First-principles data

When spinel ZnMn2O4 is calculated with r²SCAN (remark: without LO-TO splitting), the highest optical phonon frequency at Γ is 675 1/cm. As measured, it has a highest zone-centre phonon of 679 cm⁻¹ (tetragonal spinel, ceramic, 300 K, micro-Raman scattering).

When B1 AgBr is calculated with optB86b-vdW (remark: without LO-TO splitting), the highest optical phonon frequency at Γ is 87 1/cm. Experiment gives it a highest zone-centre phonon of 85 cm⁻¹ (25 K, far-infrared reflection).

We ran PBE0 on KLuW2O8 (C2/c) (remark: without LO-TO splitting) and found that its highest optical phonon frequency at Γ is 968 1/cm.

When orthorhombic Ta3N5 is calculated with r²SCAN (remark: without LO-TO splitting), the highest optical phonon frequency at Γ is 897 1/cm. In the lab, Ta3N5 (orthorhombic Ta3N5, Cmcm) shows a highest zone-centre phonon of 910 cm⁻¹ (film, 300 K, Raman spectroscopy).

When Ba3V2O8 (R-3m, #166) is calculated with rev-vdW-DF2 (remark: without LO-TO splitting), the highest optical phonon frequency at Γ is 848 1/cm.

We ran PBEsol on ilmenite NiTiO3 (remark: without LO-TO splitting) and found that its highest optical phonon frequency at Γ is 655 1/cm. Experiment gives it a highest zone-centre phonon of 705 cm⁻¹ (powder, Raman spectroscopy).

We ran PBE+D3 on ZB GaAs (remark: without LO-TO splitting) and found that its highest optical phonon frequency at Γ is 264 1/cm. Measurements on GaAs (F-43m) find a highest zone-centre phonon of 267.5 cm⁻¹ (zone-centre TO phonon).

When hexagonal close-packed Zn is calculated with PBE0 (remark: without LO-TO splitting), the highest optical phonon frequency at Γ is 131 1/cm. Experimentally, it has a highest zone-centre phonon of 4.57 THz (hcp, 80 K, Γ3+ mode).

We ran HSE06 on scheelite SrWO4 (remark: without LO-TO splitting) and found that its highest optical phonon frequency at Γ is 955 1/cm. In experiments on it, the highest zone-centre phonon is 921 cm⁻¹ (room-temperature Raman scattering).

We ran PBE+D3 on zircon-type LuVO4 (remark: without LO-TO splitting) and found that its highest optical phonon frequency at Γ is 898 1/cm. In experiments on LuVO4 (I41/amd), the highest zone-centre phonon is 899 cm⁻¹ (Raman).

When fluorite-type SrCl2 is calculated with PBE+D3 (remark: without LO-TO splitting), the highest optical phonon frequency at Γ is 182 1/cm.

When cubic TlI is calculated with HSE06 (remark: too near zero to be told from an imaginary frequency; without LO-TO splitting), the highest optical phonon frequency at Γ is 17 1/cm. In experiments on it, the zone-centre TO phonon is 52 cm⁻¹ (CsCl type).

When Ca12Al14O33 (I-4) is calculated with PBEsol, harmonic, on the crystal relaxed again in that (remark: without LO-TO splitting), the highest optical phonon frequency at Γ is 911 1/cm.

When scheelite-type BaMoO4 (I41/a) is calculated with HSE06 (remark: without LO-TO splitting), the highest optical phonon frequency at Γ is 937 1/cm. Measurements on BaMoO4 (I41/a) find a highest zone-centre phonon of 892 cm⁻¹ (spontaneous Raman).

We ran RPBE on orthorhombic Al2W3O12 (remark: without LO-TO splitting) and found that its highest optical phonon frequency at Γ is 1005 1/cm.

We ran PET-MAD, harmonic, on a structure that the potential relaxed and DFT didn't on tetragonal BiOI (P4/nmm, #129) (remark: without LO-TO splitting) and found that its highest optical phonon frequency at Γ is 433 1/cm.

When rock-salt EuSe is calculated with LDA (remark: without LO-TO splitting), the highest optical phonon frequency at Γ is 160 1/cm. In experiments on EuSe (Fm-3m), the zone-centre TO phonon is 134 cm⁻¹ (cubic, 2 K, IR measurement).

When zircon-type ScPO4 is calculated with PET-MAD, harmonic, on a structure that the potential relaxed and DFT didn't (remark: without LO-TO splitting), the highest optical phonon frequency at Γ is 1037 1/cm.

We ran PBE+D3 on delafossite CuFeO2 (R-3m) (remark: without LO-TO splitting) and found that its highest optical phonon frequency at Γ is 631 1/cm. When it is measured, the highest zone-centre phonon is 692 cm⁻¹ (delafossite 3R rhombohedral, single crystal, 300 K, polarized micro-Raman).

When perovskite YTiO3 (Pnma) is calculated with PBE (remark: without LO-TO splitting), the highest optical phonon frequency at Γ is 507 1/cm. Measurements on it find a highest zone-centre phonon of 650 cm⁻¹ (single crystal, 80 K, polarized Raman scattering).

We ran SCAN on Mg2Si (Fm-3m, #225) (remark: without LO-TO splitting) and found that its highest optical phonon frequency at Γ is 289 1/cm. Experimentally, Mg2Si (Fm-3m) has a highest zone-centre phonon of 266.9 cm⁻¹ (300 K, infrared-active TO mode).

When HgCr2S4 (Fd-3m, #227) is calculated with r2SCAN, harmonic (remark: without LO-TO splitting), the highest optical phonon frequency at Γ is 382 1/cm.

We ran HSEsol on c-BP (remark: without LO-TO splitting) and found that its highest optical phonon frequency at Γ is 850 1/cm. Experimentally, it has a highest zone-centre phonon of 794 cm⁻¹ (zinc blende, 300 K, Raman scattering).

When Cu2SnS3 (Cc) is calculated with PET-OMat, harmonic, on a structure that the potential relaxed and DFT didn't (remark: without LO-TO splitting), the highest optical phonon frequency at Γ is 330 1/cm.

We ran PBE0 on CsCl-type CsBr (Pm-3m, #221) (remark: without LO-TO splitting) and found that its highest optical phonon frequency at Γ is 60 1/cm. Measurements on it find a highest zone-centre phonon of 76.39 cm⁻¹ (measured phonon dispersion).

We ran PBE on spinel Co3O4 (remark: without LO-TO splitting) and found that its highest optical phonon frequency at Γ is 619 1/cm. Measurements on it find a highest zone-centre phonon of 697 cm⁻¹ (spinel, powder, Raman).

We ran rev-vdW-DF2 on Y3Al5O12 garnet (remark: without LO-TO splitting) and found that its highest optical phonon frequency at Γ is 845 1/cm. As measured, it has a highest zone-centre phonon of 857 cm⁻¹ (garnet, powder, 300 K, Raman spectroscopy).

When bunsenite (NiO) is calculated with vdW-DF2 (remark: without LO-TO splitting), the highest optical phonon frequency at Γ is 305 1/cm. In the lab, it shows a highest zone-centre phonon of 399 cm⁻¹ (at room temperature, by infrared reflectivity, on a single crystal).

When Mg3Al2Si3O12 garnet is calculated with r2SCAN+D3 (remark: without LO-TO splitting), the highest optical phonon frequency at Γ is 1077 1/cm.

We ran vdW-DF-cx on ZnWO4 (P2/c, #13) (remark: without LO-TO splitting) and found that its highest optical phonon frequency at Γ is 881 1/cm. In experiments on it, the highest zone-centre phonon is 906 cm⁻¹ (Raman spectroscopy).

We ran RPBE on 9R-BaRuO3 (R-3m, #166) (remark: without LO-TO splitting) and found that its highest optical phonon frequency at Γ is 604 1/cm. Experimentally, BaRuO3 (R-3m) has a highest zone-centre phonon of 625 cm⁻¹ (9-layer polytype, single crystal, 300 K, Raman scattering).

We ran r2SCAN0 on anatase TiO2 (remark: without LO-TO splitting) and found that its highest optical phonon frequency at Γ is 658 1/cm. Experimentally, it has a highest zone-centre phonon of 639 cm⁻¹ (anatase, powder, Raman).